Formula	Symmetry	Case	Functional	Remark	Result	observed
TaNb₄VN₆	P-6	uniaxially strained by -1% along [1-100]	DFT (r2SCAN)	-	theoretical band gap 0.00 eV	-
3R-MoSSe	-	+3% strain along [11-20], no Poisson relaxation	HSE06@PBE	-	theoretical band gap 1.11 eV	MoSSe (P3m1): optical gap = 1.68 eV (film, 1 layer, photoluminescence)
GdErV₂O₈	I-4m2	-	DFT (PBE)	-	largest on-site spin moment 6.822 μ_B	-
Y2CoOsO7	Imma	-	PBE+U	-	E_f -2.58 eV/atom	-
Sc₂PbSe₄	Pnma	fixed Sc₂PbS₄ cell	DFT (PBE)	-	reciprocal of the direction-averaged inverse hole effective mass 0.713 m0	-
SnBiSbTe₄	-	isolated sheet	DFT (PBEsol)	-	theoretical band gap 0.65 eV	-
Sc₂In₂Al₃N₇	R3m	-3% biaxial strain parallel to (0001)	DFT (PBEsol)	-	length of lattice vector a 2.986 angstrom; length of lattice vector c 53.66 angstrom; volumetric mass density 5.994 g/cc; mean nearest-neighbour (NN) spacing 2.114 angstrom; minimum first-shell coordination distance d_min of Al 2.047 angstrom; longest Al–neighbour distance in the first coordination sphere 2.080 angstrom	-
ScAl₅N₆	R3	-	DFT (PBEsol)	doubtful	reciprocal of the direction-averaged inverse hole effective mass 0.766 m0	-